hcp Ho by GGA-PBE => effective isotropic shear modulus μ 28.2 GPa, isotropic modulus of elasticity E 69.4 GPa, Poisson's ratio of a randomly oriented polycrystal 0.229, elastic tensor component C11 79.6 GPa, elastic tensor component C12 23.7 GPa, elastic tensor component C13 23.0 GPa [experiment: shear modulus = 26.7 GPa (low reliability), Young's modulus = 64.8 GPa (hexagonal), Poisson's ratio = 0.255 (derived from other measured elastic data), C11 = 76.5 GPa (hexagonal, single crystal, 298 K), C12 = 25.6 GPa (single crystal), C13 = 20.72 GPa (α, hcp, single crystal, 300 K, adiabatic)]
CuSiO3·H2O (space group R-3, rhombohedral) by GGA-PBE => effective isotropic shear modulus μ 38.8 GPa, isotropic modulus of elasticity E 101 GPa, Poisson's ratio of a randomly oriented polycrystal 0.307, elastic tensor component C11 141 GPa, elastic tensor component C12 64.7 GPa, elastic tensor component C13 56.1 GPa
bromargyrite (AgBr) by BLYP => effective isotropic shear modulus μ 7.06 GPa, isotropic modulus of elasticity E 19.7 GPa, Poisson's ratio of a randomly oriented polycrystal 0.395, elastic tensor component C11 37.9 GPa, elastic tensor component C12 27.9 GPa, elastic tensor component C13 27.9 GPa [experiment: shear modulus = 8.89 GPa (rock salt, 298 K, Hill average of single-crystal constants, ultrasonic pulse), Young's modulus = 24.7 GPa, Poisson's ratio = 0.397 (NaCl type, polycrystal, Voigt average from single-crystal elastic constants), C11 = 56.2 GPa (rock salt, single crystal), C12 = 32.8 GPa (rock salt, single crystal)]
GdAlO3 perovskite (space group Pnma) by r²SCAN+D4 => effective isotropic shear modulus μ 125 GPa, isotropic modulus of elasticity E 312 GPa, Poisson's ratio of a randomly oriented polycrystal 0.248, elastic tensor component C11 312 GPa, elastic tensor component C12 126 GPa, elastic tensor component C13 124 GPa [experiment: shear modulus = 120 GPa (perovskite, isotropic aggregate)]
Mo2BC (space group Cmcm) by LDA => effective isotropic shear modulus μ 206 GPa, isotropic modulus of elasticity E 517 GPa, Poisson's ratio of a randomly oriented polycrystal 0.256, elastic tensor component C11 580 GPa, elastic tensor component C12 228 GPa, elastic tensor component C13 246 GPa [experiment: Young's modulus = 460 GPa (orthorhombic)]
Ti2CS MAX phase by revPBE => effective isotropic shear modulus μ 128 GPa, isotropic modulus of elasticity E 308 GPa, Poisson's ratio of a randomly oriented polycrystal 0.200, elastic tensor component C11 319 GPa, elastic tensor component C12 91.6 GPa, elastic tensor component C13 94.8 GPa [experiment: shear modulus = 128 GPa (hexagonal MAX phase, polycrystal, 298 K, sound velocities), Young's modulus = 290 GPa (211 MAX phase), Poisson's ratio = 0.16 (ultrasonic pulse-echo sound velocities)]
B6 O1 (space group R-3m, rhombohedral) by SCAN => effective isotropic shear modulus μ 219 GPa, isotropic modulus of elasticity E 505 GPa, Poisson's ratio of a randomly oriented polycrystal 0.151, elastic tensor component C11 618 GPa, elastic tensor component C12 132 GPa, elastic tensor component C13 50.8 GPa [experiment: shear modulus = 207 GPa (polycrystal, 99% dense, pulse-echo ultrasound), Young's modulus = 470 GPa (ceramic, 298 K, with <1% boron, extrapolated to zero porosity)]
rock-salt LaTe (space group Fm-3m) by revPBE+D3 => effective isotropic shear modulus μ 23.5 GPa, isotropic modulus of elasticity E 62.6 GPa, Poisson's ratio of a randomly oriented polycrystal 0.332, elastic tensor component C11 170 GPa, elastic tensor component C12 8.2 GPa, elastic tensor component C13 8.2 GPa
geikielite (MgTiO3) (space group R-3) by vdW-DF2 => effective isotropic shear modulus μ 81.8 GPa, isotropic modulus of elasticity E 208 GPa, Poisson's ratio of a randomly oriented polycrystal 0.273, elastic tensor component C11 300 GPa, elastic tensor component C12 121 GPa, elastic tensor component C13 74.3 GPa
chalcopyrite ZnGeP2 by OFR2 => effective isotropic shear modulus μ 52.6 GPa, isotropic modulus of elasticity E 130 GPa, Poisson's ratio of a randomly oriented polycrystal 0.235, elastic tensor component C11 130 GPa, elastic tensor component C12 55.8 GPa, elastic tensor component C13 58.4 GPa
Cr3C2 (space group Pnma) by GGA-PBEsol => effective isotropic shear modulus μ 186 GPa, isotropic modulus of elasticity E 474 GPa, Poisson's ratio of a randomly oriented polycrystal 0.274, elastic tensor component C11 533 GPa, elastic tensor component C12 242 GPa, elastic tensor component C13 250 GPa [experiment: shear modulus = 182 GPa (polycrystal, ultrasonic interferometry), Young's modulus = 373 GPa (orthorhombic, ceramic), Poisson's ratio = 0.22 (orthorhombic)]
zinc blende ZnSe (space group F-43m, cubic) by GGA-PBEsol => effective isotropic shear modulus μ 28.8 GPa, isotropic modulus of elasticity E 75.4 GPa, Poisson's ratio of a randomly oriented polycrystal 0.307, elastic tensor component C11 88.9 GPa, elastic tensor component C12 53.1 GPa, elastic tensor component C13 53.1 GPa [experiment: shear modulus = 28.9 GPa (polycrystal, ultrasonic pulse-echo overlap), Young's modulus = 69 GPa, Poisson's ratio = 0.28 (zinc blende), C11 = 81 GPa (cubic ZnS structure), C12 = 48.8 GPa (cubic ZnS structure)]